crystal & space group & method & isotropic shear modulus [GPa] & isotropic Young's modulus [GPa] & ν_iso & elastic modulus C11 [GPa] & elastic modulus C12 [GPa] & elastic modulus C13 [GPa] & experimental value \\
\hline
Na₃Li(SO₄)₂·6H₂O & R3c, no. 161 & PBEsol & 15.7 & 40.6 & 0.289 & 55.9 & 22.6 & 19.5 & - \\
perovskite CaSnO₃ & - & r²SCAN0 & 97.4 & 248 & 0.273 & 329 & 112 & 132 & shear modulus = 88 GPa (powder, ultrasonic interferometry) \\
karrooite (MgTi2O5) & Cmcm & MS2 & 77.8 & 204 & 0.308 & 326 & 156 & 112 & Young's modulus = 250 GPa (298 K) \\
Ti3GeC2 & P63/mmc & HSEsol & 153 & 368 & 0.201 & 414 & 109 & 104 & shear modulus = 145 GPa (polycrystal, 298 K, resonant ultrasound spectroscopy), Young's modulus = 347 GPa (polycrystal, 298 K, resonant ultrasound spectroscopy), Poisson's ratio = 0.19 \\
chalcopyrite CuGaS₂ & - & revPBE & 35.0 & 89.7 & 0.283 & 97.4 & 53.5 & 54.5 & - \\
B2 CoAl & Pm-3m, no. 221 & B3LYP & 117 & 269 & 0.152 & 266 & 60.8 & 60.8 & Young's modulus = 300 GPa (B2, 250 K) \\
LiN₃ & C2/m, no. 12 & r²SCAN+D4 & 18.5 & 48.4 & 0.306 & 76.8 & 21.5 & 17.2 & - \\
AuIn2 & Fm-3m & PBE+D3 & 19.8 & 53.8 & 0.357 & 86.0 & 50.7 & 50.7 & - \\
CrOCl & Pmmn & BEEF-vdW & 25.0 & 61.9 & 0.238 & 158 & 32.0 & 11.0 & - \\
sillenite Bi₁₂SiO₂₀ & - & revTPSS & 33.6 & 85.2 & 0.270 & 127 & 28.8 & 28.8 & shear modulus = 33 GPa, Young's modulus = 84 GPa, Poisson's ratio = 0.28, C11 = 129.8 GPa (cubic, single crystal, 298 K), C12 = 28 GPa (295 K) \\
monazite LaPO₄ & - & rev-vdW-DF2 & 52.6 & 137 & 0.299 & 244 & 70.0 & 67.3 & shear modulus = 52 GPa (monazite), Young's modulus = 133 GPa (monazite), Poisson's ratio = 0.28 (monazite) \\
delafossite PdCrO₂ & - & PBE+D3 & 64.1 & 172 & 0.338 & 221 & 99.2 & 144 & - \\